Volume: theory against experiment

Föppl-structure Li2O2. Calculations give 8.294 Å³/atom with PBE, 8.443 Å³/atom with SevenNet-l3i5 (machine-learned potential), 7.99 Å³/atom with PBE0, 7.96 Å³/atom with r2SCAN and 8.216 Å³/atom with ωB97X. Measurements give 8.47 Å³/atom (diffraction) and 8.37 Å³/atom (diffraction).

Ca(H2PO4)2·H2O (P-1). Calculations give 10.22 Å³/atom with HSE06+D3 and 10.18 Å³/atom with r2SCAN+rVV10. In the lab it is 10.47 Å³/atom (diffraction).

C8H4Cu3N7 (C2/c). Calculations give 10.82 Å³/atom with r2SCAN+rVV10. Experiment gives 11.45 Å³/atom (298 K, diffraction).

ErNi10Si2 (P4/nmm). Calculations give 11.58 Å³/atom with r2SCAN and 11.88 Å³/atom with PBE. Experiment gives 11.95 Å³/atom (diffraction).

PbI2 (P-3m1). Calculations give 49.45 Å³/atom with PBE, 40.18 Å³/atom with HSE06+D3 and 39.13 Å³/atom with LDA. In the lab it is 41.79 Å³/atom (diffraction).

NdCo4B4 (P42/n). Calculations give 10.24 Å³/atom with r2SCAN+rVV10, 10.49 Å³/atom with PBE and 10.36 Å³/atom with r2SCAN. Measurements give 10.61 Å³/atom (diffraction).

β-Zn2V2O7 (C2/m). Calculations give 13.05 Å³/atom with PBE, 12.02 Å³/atom with PBEsol, 12.6 Å³/atom with HSE06, 12.09 Å³/atom with r2SCAN+U and 12.11 Å³/atom with r2SCAN. In the lab it is 12.71 Å³/atom (diffraction).

C9H9ClN2O2 (P-1). Calculations give 9.601 Å³/atom with SevenNet-0+D3(BJ) (machine-learned potential), 9.951 Å³/atom with HSE06+D3(BJ), 9.626 Å³/atom with r2SCAN+D3(BJ), 9.629 Å³/atom with rVV10 and 9.49 Å³/atom with r2SCAN+rVV10. Experiment gives 10.20 Å³/atom (298 K, diffraction).